According to SCAN, CsY2TlTe4 (P-6m2) has a volume per atom of 37 A^3/atom.
According to DFT-HSE06, Cu3 Ta1 Zn2 (P4/mmm) has a volume per atom of 14 A^3/atom.
According to DFT-r2SCAN, Ga2B2N3Sb (R3m) has a volume per atom of 12 A^3/atom.
According to DFT (LDA), Al3 Co1 Ni1 Ru1 (P4mm) has a volume per atom of 12 A^3/atom.
At the optPBE-vdW level, Nb11 Os1 (Immm) (at 12 GPa) shows a volume per atom of 17 A^3/atom.
At the PET-MAD-S 1.6 (machine-learned potential) level, In3AlAsSb3 (Amm2) shows a volume per atom of 32 A^3/atom.
Experimentally, unstrained Sc2O2S (P63/mmc) has a volume of 13.43 Å³/atom (diffraction). According to DFT-PBEsol, Sc2O2S (P-3m1) (-1.5% uniaxial strain along [0001]) has a volume per atom of 13 A^3/atom.
Experiment gives GeO2 (P42/mnm) a volume of 9.20 Å³/atom (diffraction). According to PET-OMAD-S (machine-learned potential), rutile germanium dioxide (P42/mnm) has a volume per atom of 9 A^3/atom.